Simulation summary

With r2SCAN, we obtain for full-Heusler AlFe$_2$Nb a V/N of 13 A^3/atom. With PBE, we obtain for Ti12BCSi4 in P-62m (+0.8% biaxial strain in the (0001) plane) a DOS within ~0.4 eV of E$_F$ of 0.625 states/eV per atom, an E$_{strain}$ of 1.711 meV/atom and a mean in-plane stress (negative in compression) of 2.390 GPa. Calculations on tetragonal ordered Cd$_{0.5}$Hg$_{0.5}$S in P-4m2, no. 115 with PBEsol yield a D$_{calc}$ of 6.238 g/cm3, a mean distance to the closest neighbouring atom of 2.528 angstrom, a length of lattice vector a of 4.146 angstrom, a cell length c of 5.842 angstrom and a mean S-site bond distance (CN = 4) of 2.536 angstrom. With PBE, we obtain for tetragonal HfO$_8$TiZr$_2$ in P-4m2, no. 115 a calculated energy band gap of 2.4 eV. With LDA, we obtain for trigonal AuInSn$_2$ in P-3m1, no. 164 a V/N of 25 A^3/atom. With PET-MAD-S 1.6 (machine-learned potential), we obtain for hexagonal BiCu in P6$_3$/mmc, no. 194 (uniaxial strain ε = +2.4% along [1-100]) (remark: without LO-TO splitting) a highest Γ-point phonon frequency of 185 cm^-1. Calculations on tetragonal O$_2$SrTeZr in P4/mmm, no. 123 with PBEsol (remark: without LO-TO splitting) yield a highest Γ-point phonon frequency of 327 cm^-1. Calculations on α-hexacelsian (barium aluminosilicate) with PBEsol yield a length of lattice vector a of 5.294 angstrom, a cell length c of 7.840 angstrom, a D$_{calc}$ of 3.277 g/cm3 and a mean distance to the closest neighbouring atom of 1.726 angstrom. In experiments on it, a = 5.25, c = 7.84 Å (X-ray diffraction). In experiments on BaAl2Si2O8 (monoclinic celsian, C2/c), the density is 3.39 g/cm³ (298 K).